DFT results

Crystal & Symmetry & Case & Theory & Remark & Electron affinity χ [eV] & measured \\
\hline
TiSiC$_{2}$ & P3m1, no. 156 & (11$\bar{2}$0) face, 4.9 Å thin film & PBEsol & - & 3.9 & - \\
Ta$_{2}$O$_{5}$ & Cmmm, no. 65 & (010) face, 13.0 Å thin film & PBEsol & - & 4.8 & Ta2O5 (phase not stated): electron affinity = 3.3 eV \\
zinc-blende SnC & - & (110) face, 5.3 Å layer with hydrogen surface passivation & PBE & - & 2.2 & - \\
HfZrO$_{4}$ & P2$_{1}$/c, no. 14 & (001) face, 8.0 Å thin film & PBE & - & 3.0 & - \\
CdMgS$_{2}$ & P3m1, no. 156 & (11$\bar{2}$0) face, 4.1 Å thin film & PBEsol & - & 3.5 & - \\
CdCl$_{2}$ & R$\bar{3}$m, no. 166 & atomically thin sheet, 2L & r2SCAN+D3(BJ) & - & 3.9 & - \\
w-BN & P63mc & (11-20) surface, 6.4 Å film & HSE06@PBE & - & 2.3 & BN (cubic, F-43m): electron affinity = -0.3 eV \\
In$_{5}$NAs$_{4}$ & R3m, no. 160 & (11$\bar{2}$0) face, 8.5 Å thin film & LDA & - & 4.6 & - \\
MgCdZn$_{2}$Te$_{4}$ & Cm, no. 8 & (010) face, 11.0 Å thin film & LAK & - & 3.2 & - \\
In$_{8}$Te$_{4}$Se$_{3}$S & - & atomically thin sheet & HSE06 & doubtful & 3.8 & - \\
SnO$_{2}$ & P4$_{2}$/nmc, no. 137 & (100) face, 7.2 Å thin film & LDA & - & 6.8 & SnO2 (P42/mnm): electron affinity = 4.8 eV \\
Mo$_{3}$S$_{4}$Se$_{2}$ & - & iodine at the sulfur position (site 3 of 4) in a sheet, on 1 of 12 sublattice sites & PBE & doubtful & 3.8 & - \\
L11 AgSbTe$_{2}$ & - & (11$\bar{2}$0) face, 4.3 Å thin film & PBE & - & 3.5 & - \\
β-Ga$_{2}$O$_{3}$ & - & (100) face, 18.2 Å thin film & PBE+D3 & - & 5.0 & electron affinity = 4 eV (single crystal, (100) face, photoemission spectroscopy) \\
diamond-cubic Ge & Fd$\bar{3}$m, no. 227 & (001) face, 8.6 Å layer with hydrogen surface passivation & HSE06 & - & 3.4 & - \\
Rb$_{4}$HCl$_{3}$ & P4/mmm, no. 123 & (110) face, 6.5 Å thin film & HSE06@PBE & - & 0.8 & - \\